With r2SCAN, we obtain for BiRuSc2 in P4/mmm a volume of 21.2 Å³ per atom.

Calculations on Zn2Pd3Ba in P6/mmm with r2SCAN yield a volume of 18.9 Å³ per atom.

With r2SCAN, we obtain for Zn3Mg2Ba3 in Cmcm a volume of 32.9 Å³ per atom.

Calculations on LaPtGe in I41md with r2SCAN yield a volume of 23.1 Å³ per atom.

Calculations on Cu2NiTe4 in Imma with r2SCAN yield a volume of 23.3 Å³ per atom.

Calculations on AuCa3Sr in Pm-3m with r2SCAN yield a volume of 40.1 Å³ per atom.

With r2SCAN, we obtain for In3AgPt2Y2La in Amm2 a volume of 22.9 Å³ per atom.

With r2SCAN+rVV10, we obtain for Ra3PuSe7 in Imm2 a volume of 32.4 Å³ per atom.

With r2SCAN+rVV10, we obtain for BaLa2PtTe5 in P4/mbm a volume of 33.2 Å³ per atom.

Calculations on MnRhAsO in P4/nmm with r2SCAN+rVV10 yield a volume of 17.1 Å³ per atom.

With r2SCAN, we obtain for PdBa4Si3 in Pmm2 a volume of 32.0 Å³ per atom.

With r2SCAN+U, we obtain for SnFeAc2O6 in P2_1/c a volume of 13.9 Å³ per atom.

With r2SCAN, we obtain for Al2V5H2 in C2/m a volume of 11.6 Å³ per atom.

With r2SCAN, we obtain for Mg2AgAl in Amm2 a volume of 18.9 Å³ per atom.

With r2SCAN, we obtain for TiAs2 in C2/m a volume of 17.5 Å³ per atom.

Calculations on Ga2RhMg3 in Immm with r2SCAN yield a volume of 17.9 Å³ per atom.

With r2SCAN+rVV10, we obtain for C13H11ClN2O2 in P2_1 a volume of 9.9 Å³ per atom.

Calculations on In5NbZr6 in Cmmm with r2SCAN yield a volume of 21.8 Å³ per atom.

Calculations on PdCa2P in P2_1/m with r2SCAN yield a volume of 22.9 Å³ per atom.

With r2SCAN, we obtain for In3ZnPt4Ba2 in P-4m2 a volume of 23.8 Å³ per atom.

Calculations on Al3Cu2Co in P4/mmm with r2SCAN yield a volume of 12.4 Å³ per atom.

With r2SCAN, we obtain for Ru2P in P-62m a volume of 13.2 Å³ per atom. Experiment gives Ru2P (Pnma) a volume of 13.09 Å³/atom (diffraction).

Calculations on BiSn2La6Se3 in C2/m with r2SCAN+rVV10 yield a volume of 32.1 Å³ per atom.

Calculations on PdNiYLa in Amm2 with r2SCAN yield a volume of 22.7 Å³ per atom.

Calculations on Sr3Ir4Ga4 in I-43m with r2SCAN yield a volume of 21.2 Å³ per atom.

Calculations on Cu2NbV3P6O24 in P1 with r2SCAN+U yield a volume of 12.8 Å³ per atom.

Calculations on AuCs2Br4 in P4/mmm with r2SCAN+rVV10 yield a volume of 41.3 Å³ per atom.

With r2SCAN, we obtain for Ir3RhCa2P4 in P-4m2 a volume of 16.1 Å³ per atom.

With r2SCAN, we obtain for VInCu2S4 in Ama2 a volume of 22.5 Å³ per atom.

Calculations on Ga4Ag4Mg in C2/m with r2SCAN yield a volume of 17.8 Å³ per atom.

With r2SCAN, we obtain for Au3Cu4Ge in P4/mmm a volume of 14.4 Å³ per atom.

Calculations on Ag2Cs3Br6 in I4/mmm with r2SCAN+rVV10 yield a volume of 36.5 Å³ per atom.